Compound	Space group	Case	Theory	Remark	Result	experiment
Ta7V	Pmmm	-	DFT (r2SCAN)	-	V/N 18 Å³/atom	-
Sr5N2SeS	Cm	-	RS-DDH	-	calculated Eg 1.8 eV	-
cubic CuLaO3	-	-	hybrid DFT (HSE06)	-	V/N 11 Å³/atom	CuLaO3 (P4/mmm): volume = 11.59 Å³/atom (diffraction)
YN2	Fm-3m	-	PET-OMat-S (machine-learned potential)	-	formation energy from the elements 0.2 eV/atom	-
PPbF7	P-1	-	GLLB-SC	-	electron effective mass m* 1.27 mₑ	-
Al3As3GaSb	P3m1, No. 156	-	PET-OMAD-S (machine-learned potential)	-	C44 27.35 GPa; Poisson's ratio (Voigt–Reuss–Hill average) 0.281; empirically estimated Vickers hardness 4.673 GPa; longitudinal wave velocity of the polycrystalline aggregate 4.895 km s⁻¹; polycrystalline shear wave velocity 2.701 km s⁻¹; θD^el 309.3 K	-
AlLu4Mg3	P4/mmm, No. 123	-	DFT-LDA	-	density of states within about 0.2 eV of the Fermi energy 0.865 states/eV per atom	-
As4IrRh3Zr4	P-43m, No. 215	-	DFT (PBEsol)	-	electron effective mass m* 0.57 mₑ	-
HgPbSe6Sn4	C2/m, No. 12	-	TPSS	-	density of states within about 0.4 eV of the Fermi energy 0.219 states/eV per atom	-
half-Heusler ErNiSb	F-43m, No. 216	-	DFT (r2SCAN)	-	bulk modulus B 99 GPa	-
Cd2Mg2Sr	I4/mmm, No. 139	-	DFT (PBEsol)	-	softest optical mode frequency at q = 0 (negative if unstable) 71.47 1/cm	-
CuHfSn4ZnZr	Pmm2, No. 25	-	DFT-LDA	-	density of states within about 0.2 eV of the Fermi energy 0.229 states/eV per atom	-
MgHf4Co5	P4/mmm	-	optB88-vdW	-	density of states within about 0.2 eV of the Fermi energy 0.970 states/eV per atom	-
MoCr3Al2C2	P3m1	-0.5% biaxial strain in the (10-10) plane	DFT (r2SCAN)	-	density of states within about 0.2 eV of the Fermi energy 0.660 states/eV per atom; elastic strain energy 0.798 meV/atom; average of the two in-plane principal stresses (tension taken as positive) -2.262 GPa	-
PtSbSe	Pmn21, No. 31	-	DFT (r2SCAN)	-	softest optical mode frequency at q = 0 (negative if unstable) 68.51 1/cm	-
GaMn4Sn	Cmmm, No. 65	-	DFT (r2SCAN)	-	V/N 13 Å³/atom	-
AuSn4InSb4	P2	at 4.5 GPa	DFT (PBEsol)	-	maximum distance from Au to its first-shell neighbors 2.886 Å; (V − V0)/V0 -6.269 %	-
GeHfMg2O6	R3, No. 146	R3 ordering, 23% unlike pairs	DFT (r2SCAN)	-	relative energy taking the R3 atomic ordering with 46% unlike-species pairs as zero 68.62 meV/atom	-
Ni2Si3W	Pmc21, No. 26	+1.5% biaxial strain parallel to (100)	DFT (PBEsol)	-	V/N 13 Å³/atom	-
Nb3Sb	Pm-3n, No. 223	under uniaxial strain of +2% in the [001] direction, other dimensions fixed	DFT (r2SCAN)	-	calculated Eg 0.0 eV	unstrained Nb3Sb (A15, Pm-3n): band gap = 0 eV (a metal, no gap)
Al2PAs	P1	-	SevenNet-0 (machine-learned potential)	-	VRH shear modulus G 36.17 GPa; Hill Young's modulus EH 94.66 GPa; maximum phonon frequency at Γ (simulation cell) 395.3 1/cm; energy per atom referenced to the I-42d atomic arrangement 1.783 meV/atom; Poisson's ratio (Voigt–Reuss–Hill average) 0.309; empirically estimated Vickers hardness 5.461 GPa	-
HfSnMo2O10	P-1	-	DFT (PBEsol)	-	bulk modulus B 36 GPa	-
magnesium phosphide	C2/m, No. 12	-	hybrid DFT (HSE06)	-	electron effective mass m* 0.39 mₑ	-
TiRh3	Pm-3m	+1.2% biaxial strain in the (110) plane	DFT (PBEsol)	-	V/N 14 Å³/atom	unstrained TiRh3 (Pm-3m): volume = 13.96 Å³/atom (diffraction)
ordered PbI1.5Br0.5	P-3m1, No. 164	-	PET-MAD-S 1.6 (machine-learned potential)	-	V/N 37 Å³/atom	-
In3Lu3S4Se2	P1, No. 1	-	DFT (PBEsol)	-	V/N 25 Å³/atom	-
MoCl6	P-31m	at 2 GPa	RS-DDH	-	calculated direct band gap 1.803 eV	-
As2Os2SeTe	P-1, No. 2	-	PET-OMat-S (machine-learned potential)	without LO-TO splitting	maximum zone-center phonon frequency (no LO-TO splitting) 309 1/cm	-
Cs2NiBr5	P4/mmm	-	r2SCAN+rVV10	-	V/N 35 Å³/atom	-
Cu6Ni	C2/m, No. 12	uniaxial strain ε = -1.5% along [010]	GFN1-xTB (tight binding)	-	V/N 14 Å³/atom	-
Mg3Al2S6	R3	-	DFT (r2SCAN)	-	C13 28.93 GPa; C33 84.77 GPa; C44 19.64 GPa; Poisson's ratio (Voigt–Reuss–Hill average) 0.294; longitudinal wave velocity of the polycrystalline aggregate 5.837 km s⁻¹; polycrystalline shear wave velocity 3.152 km s⁻¹	-
Co2GaZr	Fm-3m, No. 225	keeping the ZrPd2Ga lattice	DFT (r2SCAN)	-	net magnetic moment μ 0.5 μB per atom	-